DFT results

rhombohedral barium carbonate [#160], (11-20) facet, 8.1-Å-thick slab by DFT-LDA => ionization potential 5.36 eV
tetragonal ordered ZnSe0.2Te0.8 [#82], (100) facet, 14.2-Å-thick slab by HSE06@PBE => calculated smallest direct gap 2.055 eV
monoclinic ordered Ge0.8Sn0.1Si0.1 [#8] by PET-MAD-S 1.6 (machine-learned potential) => bulk modulus 61 GPa
CdGeSe3 [R3m], sheet, 3 layers by optB86b-vdW => density of states within about 0.2 eV of the Fermi level 0.620 states/eV per atom
trigonal Al2Cu [#164], silver dopant on a copper site, biaxially strained by +2% in the (0001) plane ({111} in cubic notation), substituted fraction 1/9 by PET-OMAD-S (machine-learned potential) => substitution energy 0.17 eV
trigonal Ag5Pb2O6 [#162] by DFT (PBE) => lattice constant a 6.056 Å, lattice constant c 6.502 Å [experiment: a = 5.941, c = 6.435 Å (diffraction)]
trigonal HfSTe [#156], 2D sheet, 4-layer by DFT (PBE) (remark: doubtful) => work function 4.96 eV
cubic HgLi3 [#225] by DFT (PBE) => volume 17.4 Å³ per atom [experiment: volume = 17.65 Å³/atom (diffraction)]
triclinic HfSn4S7Se3 [#1] by PBE0@PBE => calculated widest gap near the Fermi level 1.949 eV, calculated gap between filled and empty levels 1.949 eV
vysotskite (palladium sulfide), arsenic dopant on a sulfur site, substitution level 1/16 by DFT (PBE) (remark: doubtful: the moment doesn't fit the electron count, so bands are partly filled on this k-mesh) => net spin moment of the cell 0.568 μB, largest spin moment on one atom 0.117 μB
rhombohedral gallium phosphide [#166], (11-20) facet, 3.9-Å-thick slab by PBE0@PBE => calculated band gap 2.06 eV [experiment: bulk GaP (cubic, F-43m): band gap = 2.26 eV (300 K)]
orthorhombic La2PtAu [#38], (010) facet, 3.9-Å-thick slab by optB88-vdW => calculated band gap 0.00 eV
trigonal TiTaNbC3 [#156] by WC => density of states within about 0.4 eV of the Fermi level 0.334 states/eV per atom
trigonal ordered In0.5Ga0.5Sb [#156], (11-20) facet, 8.9-Å-thick slab by DFT (PBEsol) => mean distance to the nearest neighbour 2.682 Å, distance between the film's outermost nuclei 7.542 Å, shortest distance between two atoms 2.616 Å
orthorhombic Pt10In2AsP [#47] by optB88-vdW => density of states within about 0.4 eV of the Fermi level 0.225 states/eV per atom
stishovite (silica) [#136], (100) facet, 6.3-Å-thick slab by LAK (remark: doubtful: it includes the strain energy of another functional's geometry) => surface energy 1.28 J/m² [experiment: SiO2 (amorphous): mean surface energy = 0.26 J/m² (296 K, total surface energy, anhydrous, heat of solution)]
tetragonal SrPd2Ge2 [#139], lanthanum dopant on a strontium site, substitution level 1/5 by SevenNet-0 (machine-learned potential) => substitution energy -0.73 eV
rutile tin dioxide, neutral oxygen vacancy, supercell of 24 atoms, under oxygen-rich conditions by MACE-MPA-0 (machine-learned potential) => formation energy 4.35 eV
cubic ordered Rb0.5Na0.5 [#221] by PBEsol+D3(BJ) => density of states within about 0.4 eV of the Fermi level 0.605 states/eV per atom, Drude plasma energy (mean over directions) 3.456 eV, resistivity times mean free path, ρλ (mean over directions) 27.77 10⁻¹⁶ Ω m²
orthorhombic TaW3Mo2 [#38] by r2SCAN meta-GGA => density 15.82 g/cm³, mean distance to the nearest neighbour 2.738 Å, lattice constant a 3.186 Å, lattice constant b 4.515 Å, lattice constant c 13.49 Å, mean distance from W to its 8 nearest neighbours 2.758 Å
PdPTe [Cm], (010) surface, 9.1 Å film by DFT (PBEsol) => work function 4.83 eV
monoclinic NiCr2Te4 [#12], (001) facet, 17.9-Å-thick slab by WC => net magnetic moment 0.86 μB per atom
rock-salt HfN [Fm-3m], neutral Hf vacancy, 32-atom cell by DFT (PBEsol) => mean outward shift of the defect site's first shell of neighbours 0.051 Å, largest shift of a host atom 0.051 Å
tantalum nitride, (10-10) thin film, about 8 Å thick, with zirconium in place of the outermost tantalum by r2SCAN meta-GGA => work function 3.71 eV